DFT results

[r2SCAN+D4] Sb₂TeS₂ (Pnma, orthorhombic): E_form = -0.2 eV/atom
[r2SCAN+rVV10] ordered Mg₀.₂₅Hg₀.₇₅S (I4̄2m, tetragonal): E_form = -0.6 eV/atom
[r²SCAN] Rb₂WO₂F₄ (Cm, monoclinic): E_form = -2.9 eV/atom
[r2SCAN+rVV10] CsDy3Se5 (Pnma): E_form = -2.1 eV/atom
[r2SCAN+U] Ba₇PbMn₆O₂₀ (Cm, monoclinic): E_form = -2.5 eV/atom
[r²SCAN] GdMgRuB6 (Pmma): E_form = -0.5 eV/atom
[r2SCAN+rVV10] CaGe(BF₄)Cl₃ (R3̄, rhombohedral): E_form = -2.6 eV/atom
[HSE] Cs₂WO₃(TeO₃) (P2₁/m, monoclinic): E_form = -1.7 eV/atom
[r2SCAN+rVV10] Zr₂Nb₄In (P4/nmm, tetragonal): E_form = -0.1 eV/atom
[GGA-PBEsol] Heusler ScPt₂In: E_form = -0.9 eV/atom
[r2SCAN+U] NaNpO4 (Cmmm): E_form = -2.4 eV/atom
[r²SCAN] Ta₂Zn₃Al₁₄Ge (I4/mmm, tetragonal): E_form = -0.1 eV/atom
[r²SCAN] Sr₄Zn₄Sn₁₈Ge (I4̄3m, cubic): E_form = -0.2 eV/atom
[r²SCAN] LiMnIr₆ (Pmmm, orthorhombic): E_form = -0.1 eV/atom
[r2SCANh] RbSnBi (C222₁, orthorhombic): E_form = -0.3 eV/atom
[r²SCAN] PaGe (C2/m, monoclinic), non-spin-polarized: E_form = -0.4 eV/atom
[HSEsol] gallium(III) antimonide-I: E_form = -0.2 eV/atom; vs lab value: formation enthalpy -41.9 kJ/mol
[GGA-PBEsol] ScRhSi (Pnma): E_form = -1.2 eV/atom
[r²SCAN] LiAg₆Au (P4/mmm, tetragonal): E_form = -0.1 eV/atom
[r²SCAN] TiMo₂C₃ (P3̄m1, trigonal): E_form = -0.3 eV/atom
[r²SCAN] NbVZn₄Ga₂ (P4/mmm, tetragonal): E_form = -0.2 eV/atom
[r2SCAN+U] V3B7O12NI (I-4c2): E_form = -2.3 eV/atom
[HSE] CuGa4As3Se2 (I-4m2): E_form = -0.5 eV/atom
[r2SCANh] TiGeWO6 (Cmmm): E_form = -2.4 eV/atom
[HSE] W₂Be₂C₃ (P6₃/mmc, hexagonal): E_form = -0.2 eV/atom
[r²SCAN] Ca2Pt3O8 (R-3m): E_form = -1.5 eV/atom
[GGA-PBEsol] Sc2NbMo2C4H (R-3m): E_form = -0.4 eV/atom
[r²SCAN] Li₄O(O₂) (P6̄m2, hexagonal): E_form = -1.6 eV/atom
[r²SCAN] Cu₂BeSiSe₄ (I4̄, tetragonal): E_form = -0.5 eV/atom
[r²SCAN] Ca₄ZnGa₃ (Pmm2, orthorhombic): E_form = -0.5 eV/atom
[r2SCANh] Bi₈Zr₃Ti₅O₂₈ (P1, triclinic): E_form = -2.5 eV/atom
[r2SCAN+U] NiGeO₃ (Pnma, orthorhombic): E_form = -1.6 eV/atom